LaMoN3 (space group #161); r2SCAN meta-GGA; computed minimum direct band gap: 1.75 eV
RbKSiF6 (space group #216); HSE06 hybrid DFT; computed minimum direct band gap: 9.70 eV
trisodium borate (Na3BO3) (space group #14); r2SCAN meta-GGA; computed minimum direct band gap: 3.82 eV
ThAu2As2 (space group P-3m1); HSE06 hybrid DFT; computed minimum direct band gap: 0.53 eV; density ρ: 11.44 g/cm^3
HfSeS (space group #156); HSE06 hybrid DFT; computed minimum direct band gap: 2.45 eV
Li2BeSiTe4 (space group #82); HSE06 hybrid DFT; computed minimum direct band gap: 2.68 eV
CdBrCl (space group #156); HSE06 hybrid DFT; computed minimum direct band gap: 4.20 eV
CoAlV2O8 (space group #8); DFT (PBE); computed minimum direct band gap: 0.83 eV
lithium tetrafluoroaluminate (LiAlF4) (space group #36); HSE06 hybrid DFT; computed minimum direct band gap: 9.72 eV
YBiO2Se (space group #107); HSE06 hybrid DFT; computed minimum direct band gap: 2.63 eV
NaSn2SbS4 (space group #8); HSE06 hybrid DFT; computed minimum direct band gap: 0.66 eV
NaLi2TaO4 (space group #12); r2SCAN meta-GGA; computed minimum direct band gap: 4.03 eV
BiInSe3 (space group #166), spin-unpolarized; HSE06+D3; computed minimum direct band gap: 0.86 eV; density ρ: 7.24 g/cm^3
Ca2GeAsCl5 (space group P3m1); HSE06 hybrid DFT; computed minimum direct band gap: 1.98 eV
Li2PbTeO6 (space group #146); HSE06 hybrid DFT; computed minimum direct band gap: 2.64 eV
NaLi3S2 (space group P21/m); HSE06 hybrid DFT; computed minimum direct band gap: 4.74 eV
Cs4SnSiP4 (space group #5); r2SCAN+rVV10; computed minimum direct band gap: 0.30 eV
Li(H2S)(SH) (space group #12); HSE06 hybrid DFT; computed minimum direct band gap: 5.11 eV
Cs2Hg3Se4 (space group #21); HSE06 hybrid DFT; computed minimum direct band gap: 1.22 eV [observed: Cs2Hg3Se4 (Ibam): optical gap = 2.1 eV (at an unstated temperature)]
LiMnAs (space group #166); HSE06 hybrid DFT; computed minimum direct band gap: 2.15 eV
ordered GaI0.5Cl3.5 (space group #5); r2SCAN+D4; computed minimum direct band gap: 2.57 eV
Cs2Bi2ZrO6 (space group R-3m); HSE06 hybrid DFT; computed minimum direct band gap: 4.41 eV
Ga3AsS3 (space group #7); HSE06 hybrid DFT; computed minimum direct band gap: 2.62 eV
SrPbI4 (space group P2/c); HSE06 hybrid DFT; computed minimum direct band gap: 3.62 eV
GaGeSiP (space group #160); HSE06 hybrid DFT; computed minimum direct band gap: 1.67 eV; density ρ: 4.01 g/cm^3; energy above the lowest-energy combination of other phases: 23 meV/atom
Bi2Sn2Se5 (space group #12); HSE06 hybrid DFT; computed minimum direct band gap: 0.82 eV
cadmium diphosphide (CdP2) (space group #33); HSE06 hybrid DFT; computed minimum direct band gap: 2.46 eV [observed: CdP2 (P43212): band gap = 2.02 eV (single crystal, 293 K)]
Sc4OsCl4 (space group #15); HSE06 hybrid DFT; computed minimum direct band gap: 1.44 eV; computed band gap including spin-orbit coupling: 1.29 eV
Nd3LuN4 (space group #123); HSE06 hybrid DFT (remark: 4f levels left out); computed minimum direct band gap: 0.56 eV
Rb2Pd3S4 (space group Fmmm); HSE06 hybrid DFT; computed minimum direct band gap: 2.28 eV
Hg2GeS4 (space group I-4); HSE06 hybrid DFT; computed minimum direct band gap: 2.01 eV
BaZn7S8 (space group #115); HSE06 hybrid DFT; computed minimum direct band gap: 2.55 eV